Simulation summary

Within PBEsol+DMFT, WVO4 in I41md (+1.5% uniaxial strain along [100]) is found to have a calculated band gap of 0.0 eV.
monoclinic Cr5Te6Se2 in No. 12 was studied in DFT (PBEsol), where its calculated band gap equals 0.0 eV.
orthorhombic ordered In0.75Ga0.25P in No. 38 was studied in DFT-LDA, where its calculated band gap equals 0.4 eV. In experiments on In0.75Ga0.25P (P63mc), the band gap is 1.6 eV (nanostructure, 10 K, photoluminescence assigned to band-to-band emission).
Within HSE12, orthorhombic AgKO2 in No. 47 is found to have a calculated band gap of 2.8 eV.